First-principles data

AM05 gives Ni2ScGe2 (space group I4/mmm) (remark: without LO-TO splitting) a highest zone-center phonon of 287 cm⁻¹.
rVV10 predicts that Sb4SSe3Te2 (space group R3m) (remark: doubtful: the gap is so narrow that the bands may be inverted) has a hole mass (harmonic mean over directions) of 0.634 m_e.
DFT-LDA gives tetragonal CsMg4Bi3 (space group P4/mmm) a formation energy of -0.42 eV per atom.
r²SCAN gives RbLaO2 (space group R3m) a formation energy of -2.85 eV per atom.
HSE gives tetragonal LaFe2C2 (space group I4/mmm) a density of states within about 0.2 eV of the Fermi level of 0.329 states/eV per atom, a shear modulus (Hill average) of 98.70 GPa, a Young's modulus (Hill average) of 249.4 GPa, an elastic constant C11 of 407.1 GPa, an elastic constant C12 of 92.94 GPa and an elastic constant C13 of 99.12 GPa.
HSE predicts that monoclinic Rh10SnPb (space group C2/m) has a volume of 14.6 Å³ per atom.
MACE-MPA-0 (machine-learned potential) gives NaNCO (space group R3m) a volume of 15.0 Å³ per atom. In the lab, it shows a volume of 13.93 Å³/atom (diffraction).
GGA-PBEsol gives monoclinic lead sesquioxide (Pb2O3) (space group P21/c) (at 12 GPa) a calculated smallest direct gap of 1.111 eV.